DFT results

| crystal | space group | system | theory | remark | result | experiment |
|---|---|---|---|---|---|---|
| Ga2AlSb2As | Imm2 | - | HSE06 hybrid DFT | - | theoretical band-gap energy 1.29 eV | - |
| ZrMo2N3 | P-6m2 | - | DFT (PBEsol) | doubtful | resistivity ρ at 300 K 66.2 uOhm cm | - |
| Janus SnSSe | P3m1 | - | DFT-LDA | - | cell volume per atom 23.0 Å³/atom | - |
| PdTeSe4 | C2/m | - | r2SCAN+rVV10 | - | bulk elastic modulus 36 GPa | - |
| K2NiF4-type Rb2ZnF4 | I4/mmm | - | QSGW | - | theoretical band-gap energy 10.21 eV | - |
| N | P42/mnm | at 3 GPa | HSE06+D3 | without LO-TO splitting | ω_max(Γ) 2566 1/cm | N2 (Pa-3) at ambient pressure: highest zone-centre phonon = 2328 cm⁻¹ (Raman) |
| Mg3O2Se | Cc | - | PBE0 | - | isotropic shear modulus μ (Hill approximation) 28.10 GPa; Young's modulus (Voigt–Reuss–Hill average) 76.03 GPa; max. Γ phonon freq. (computed cell) 545.6 1/cm; Poisson's ratio (Hill) 0.353; polycrystalline longitudinal elastic wave velocity v_l 6.114 km s⁻¹; polycrystalline shear wave velocity 2.914 km s⁻¹ | - |
| Hf3V2CN4 | P3m1 | - | PET-OMat-S (machine-learned potential) | - | lowest optical phonon frequency at Γ (imaginary shown as negative) 63.47 1/cm | - |
| Ru5TiSi4 | P4/mmm | - | SevenNet-l3i5 (machine-learned potential) | - | cell volume per atom 13.2 Å³/atom | - |
| MgV3N | Pm-3m | - | SevenNet-0 (machine-learned potential) | - | polycrystalline longitudinal elastic wave velocity v_l 8.030 km s⁻¹; polycrystalline shear wave velocity 3.612 km s⁻¹; elastic Debye temperature θ_D 524.1 K | - |
| Sn4RuP4 | P1 | - | SG4 | - | cell volume per atom 21.5 Å³/atom | - |
| CaCu2SiS2Se2 | Fmm2 | - | PET-OMAD-S (machine-learned potential) | - | formation energy from the elements -0.80 eV/atom | - |
| RuNi2Al3 | P4/mmm | - | HSE06 hybrid DFT | - | C33 360.4 GPa; C44 110.3 GPa; Poisson's ratio (Hill) 0.252; polycrystalline longitudinal elastic wave velocity v_l 7.022 km s⁻¹; polycrystalline shear wave velocity 4.042 km s⁻¹; elastic Debye temperature θ_D 579.0 K | - |
| Zr2InN | P63/mmc | -1.5% biaxial strain in the (0001) plane | PET-OMat-S (machine-learned potential) | - | lowest optical phonon frequency at Γ (imaginary shown as negative) 62.19 1/cm | - |
| Zr5TiZn2In4 | I4/mmm | - | PET-OMat-S (machine-learned potential) | - | polycrystalline shear wave velocity 2.256 km s⁻¹; elastic Debye temperature θ_D 274.7 K | - |
| BaMgLi2V2O8 | P-3 | - | HSE06 hybrid DFT | - | theoretical band-gap energy 5.65 eV | - |